compound, space group, functional, remark, result, experiment
Ba3N10, C2/m, r2SCAN, -, largest atomic moment 0.11 μB; magnetisation 0.00 T; size of the spin polarisation at Fermi level 0.00 %; lead of parallel spins over the best other order -6.8 meV per magnetic atom, -
LaCu3FeTc3O12, R-3, r2SCAN+U, -, largest atomic moment 3.96 μB; magnetisation 0.05 T; lead of parallel spins over the best other order -183 meV per magnetic atom, -
monoclinic Ni2CoMoO6, "Pc, No. 7", r2SCAN+U, -, largest atomic moment 2.47 μB; magnetisation 0.00 T; lead of parallel spins over the best other order -31 meV per magnetic atom, -
BaSr5As3, R-3, r2SCAN, the magnetic order is undecided, largest atomic moment 0.12 μB; magnetisation 0.05 T; size of the spin polarisation at Fermi level 58 %, -
tetragonal Ca2NiMoO6, "P4/mmm, No. 123", r2SCAN+U, -, largest atomic moment 1.48 μB; magnetisation 0.00 T; size of the spin polarisation at Fermi level 0.00 %; lead of parallel spins over the best other order -7 meV per magnetic atom, -
monoclinic Pt2CrTiO6, "P2/m, No. 10", r2SCAN+U, the magnetic order is undecided, largest atomic moment 2.45 μB; magnetisation 0.00 T; size of the spin polarisation at Fermi level 0.00 %; lead of parallel spins over the best other order -1 meV per magnetic atom, -
orthorhombic Mn4NiSi5, "P212121, No. 19", r2SCAN, -, largest atomic moment 2.20 μB; magnetisation 0.73 T; size of the spin polarisation at Fermi level 63 %; lead of parallel spins over the best other order 13.6 meV per magnetic atom, -
NiAs-type FeSb, P63/mmc, r2SCAN, -, largest atomic moment 2.51 μB; magnetisation 0.00 T; size of the spin polarisation at Fermi level 0.00 %; lead of parallel spins over the best other order -65 meV per magnetic atom, -
monoclinic Ca3IrO5, "C2/m, No. 12", r2SCAN, -, largest atomic moment 0.52 μB; magnetisation 0.00 T; lead of parallel spins over the best other order -6 meV per magnetic atom, -
Ti3Mn2H2, I4/mmm, PBEsol, the magnetic order is undecided, largest atomic moment 0.49 μB; magnetisation 0.10 T; size of the spin polarisation at Fermi level 36 %; lead of parallel spins over the best other order 0.0 meV per magnetic atom, -
tetragonal ScFe2Ir4Zn, "P4/mmm, No. 123", r2SCAN, -, largest atomic moment 3.49 μB; magnetisation 0.92 T; size of the spin polarisation at Fermi level 87 %; lead of parallel spins over the best other order 140 meV per magnetic atom, -
trigonal CuCoCr2Te6, "P3m1, No. 156", r2SCAN+rVV10, the magnetic order is undecided, largest atomic moment 3.20 μB; magnetisation 0.26 T; size of the spin polarisation at Fermi level 15 %; lead of parallel spins over the best other order 0.0 meV per magnetic atom, -
orthorhombic TiCrSi2, "Cmce, No. 64", r2SCAN, -, largest atomic moment 1.63 μB; magnetisation 0.00 T; size of the spin polarisation at Fermi level 0.00 %; lead of parallel spins over the best other order -43 meV per magnetic atom, -
olivine LiCoPO4, -, HSE06, -, largest atomic moment 2.63 μB; magnetisation 0.00 T; lead of parallel spins over the best other order -8 meV per magnetic atom, "ordered moment 3.35 μB (olivine, for Co), saturation moment per atom 0.5143 μB (olivine, orthorhombic, along b, pulsed-field magnetization)"
tetragonal MnTi2O6, "I41md, No. 109", r2SCAN+U, -, largest atomic moment 2.61 μB; magnetisation 0.00 T; lead of parallel spins over the best other order -3.5 meV per magnetic atom, -
monoclinic Li3MgNi3RuO8, "P2, No. 3", r2SCAN+U, -, largest atomic moment 1.67 μB; magnetisation 0.00 T; lead of parallel spins over the best other order -48 meV per magnetic atom, -
monoclinic SrCoMnN2, "C2, No. 5", r2SCAN, -, largest atomic moment 2.56 μB; magnetisation 0.00 T, -
tetragonal TaV4CoGa4, "P4/m, No. 83", r2SCAN, -, largest atomic moment 1.55 μB; magnetisation 0.00 T; size of the spin polarisation at Fermi level 0.00 %; lead of parallel spins over the best other order -51 meV per magnetic atom, -
Ti6MnGe, Pm-3, r2SCAN, -, largest atomic moment 3.39 μB; magnetisation 0.00 T; size of the spin polarisation at Fermi level 0.00 %; lead of parallel spins over the best other order -17 meV per magnetic atom, -
tetragonal Fe2NbSb, "P-4m2, No. 115", r2SCAN+rVV10, the magnetic order is undecided, largest atomic moment 2.86 μB; magnetisation 0.49 T; size of the spin polarisation at Fermi level 11 %; lead of parallel spins over the best other order 0.0 meV per magnetic atom, -
cubic Na2LiMnH6, "Fm-3m, No. 225", r2SCAN, -, largest atomic moment 1.56 μB; magnetisation 0.00 T; lead of parallel spins over the best other order -3 meV per magnetic atom, -
tetragonal CaMnSi, "P4/nmm, No. 129", r2SCAN, -, largest atomic moment 3.75 μB; magnetisation 0.00 T; size of the spin polarisation at Fermi level 0.00 %; lead of parallel spins over the best other order -298 meV per magnetic atom, "ordered moment 2.84 μB (powder, for Mn, neutron diffraction)"
rhombohedral SrCr3Si, "R-3m, No. 166", r2SCAN, -, largest atomic moment 2.44 μB; magnetisation 0.00 T; size of the spin polarisation at Fermi level 0.00 %, -
orthorhombic V2Mn4Si5, "Ibam, No. 72", r2SCAN, -, largest atomic moment 2.29 μB; magnetisation 0.00 T; size of the spin polarisation at Fermi level 0.00 %; lead of parallel spins over the best other order -12 meV per magnetic atom, -